DFT results

Calculations on a neutral Hf vacancy in Hf2ZrTiN2 [Amm2, No. 38] (24-atom supercell) with BEEF-vdW yield a density of states within about 0.4 eV of the Fermi level of 0.598 states/eV per atom. Experimentally, MoTe2 (2H, P63/mmc) has an optical gap of 0.96 eV (few layers, film, 3 layers, 8 K, FTIR transmittance). Calculations on a sheet of molybdenum ditelluride [P63mc, No. 186] (1L) with HSE06 yield a calculated band gap of 1.5 eV. Calculations on the (001) surface of Sn2GeSi [P21/m] (20.9 Å film, hydrogen-capped) with r2SCAN yield an ionization energy of 4.5 eV. Calculations on a neutral Ti vacancy (site 3 of 3) in HfTi3VN5 [Cm] (30-atom cell) with r2SCAN (remark: doubtful: the cells may be in different spin or electronic states, so their differences needn't come from the stated change) yield a density of states within about 0.4 eV of the Fermi level of 0.275 states/eV per atom and a net spin moment of the cell of 3.568 μB. With PBEsol, we obtain for a (001) film of Nb2Co7 (thickness ~12 Å, Ni replacing the outermost Co atoms) a mean distance to the nearest neighbour of 2.385 Å, a height between the outermost atoms of 9.865 Å and a distance from a replaced site to the nearest atom of the rest of the film of 2.389 Å. With PBE0, we obtain for Cs10AgAuO4Te2 [I4/mmm, No. 139] (remark: doubtful: it includes the strain energy of another functional's geometry) an energy of mixing from Cs5AgO2Te and Cs5AuO2Te in the P4/mmm structure of 0.171 meV/atom. Calculations on a (11-20)-oriented SrCuSb surface [P63/mmc, No. 194] (6.7 Å thick film) with r2SCAN yield a mean distance to the nearest neighbour of 2.753 Å, a distance between the film's outermost nuclei of 4.790 Å and a shortest distance between two atoms of 2.490 Å. Calculations on Al substituting for W in WP2 [Cmc21] (12.5% Al) with HSE06 yield a density of states within about 0.4 eV of the Fermi level of 0.136 states/eV per atom. In the lab, PtSn4 (orthorhombic PtSn4, Ccce) shows a work function of 4.7 eV (film, (010) face, photoemission secondary electron cut-off). With r2SCAN, we obtain for a (100)-oriented PtSn4 surface [P4/nbm, No. 125] (9.7 Å thick film) a work function of 4.3 eV. With optPBE-vdW, we obtain for a neutral Co vacancy in Mn2Fe2Co2GaAl [P-4m2, No. 115] (32-atom supercell, referenced to the pure elements) (remark: doubtful: it includes the strain energy of another functional's geometry) a formation energy of 0.9 eV. Calculations on a (010)-oriented BaZnGa surface [Pnma, No. 62] (9.7 Å thick film) with PBEsol yield a work function of 2.6 eV. Calculations on a (110)-oriented L21 TiCu2Al surface (8.4 Å thick film) with HISS (remark: doubtful: it includes the strain energy of another functional's geometry) yield a surface energy of 2.1 J/m2. Calculations on NbIr8 [I4/mmm, No. 139] with r2SCAN yield a density of states within about 0.2 eV of the Fermi level of 0.823 states/eV per atom. Calculations on MgIrZn [I4mm] with PET-OMAD-S (machine-learned potential) yield a lowest optical phonon at the zone centre (negative if imaginary) of 160.8 cm⁻¹. With PBEsol, we obtain for a Nb-on-Ti substitution in Ti2IrRhCo2Al2 [P-4m2, No. 115] (1 in every 8 substituted) a substitution energy of 1.2 eV. With PET-OMAD-S (machine-learned potential), we obtain for a neutral Si vacancy (site 7 of 7) in Si7C5 [Pm, No. 6] (24-atom cell, C-rich growth conditions) a formation energy of 1.6 eV. With r2SCAN, we obtain for Cd2HgSSe2 [Cmc21, No. 36] a mean electron effective mass of 0.07 m_e. With r2SCAN, we obtain for a neutral Se vacancy (site 1 of 3) in a sheet of Hf3TiS5Se3 (36-atom cell) a largest spin moment on one atom of 0.639 μB. In experiments on CaCrF5 (C2/c), a = 9.005, b = 6.472, c = 7.533 Å (crystal structure refinement, on the paper's own axes). With r2SCAN, we obtain for CaCrF5 [C2/c, No. 15] a lattice constant a of 8.961 Å, a lattice constant b of 6.455 Å and a lattice constant c of 7.526 Å. Calculations on a neutral Y-on-Al antisite in Y2ZnAl [P4/mmm, No. 123] (32-atom supercell) with r2SCAN yield a density of states within about 0.4 eV of the Fermi level of 0.754 states/eV per atom. With r2SCAN+SOC, we obtain for a (10-10)-oriented CaIrSn surface [P-62m, No. 189] (6.2 Å thick film) a work function of 3.1 eV. With PBEsol, we obtain for KGaH2 [Cmcm, No. 63] (remark: without LO-TO splitting) a highest zone-center phonon frequency of 1607 cm-1. With PBEsol, we obtain for ZrAuCu [I4mm] a density of states within about 0.2 eV of the Fermi level of 0.542 states/eV per atom, a mean Fermi velocity of 2.308 10⁵ m/s, a shear modulus (Hill average) of 37.50 GPa, a Young's modulus (Hill average) of 104.1 GPa, an elastic constant C11 of 163.7 GPa and an elastic constant C12 of 153.2 GPa. Calculations on a C-on-N substitution (next to 6 Y) in YScN2 [P-3m1, No. 164] (1 in every 24 substituted) with r2SCAN yield a substitution energy of 4.2 eV.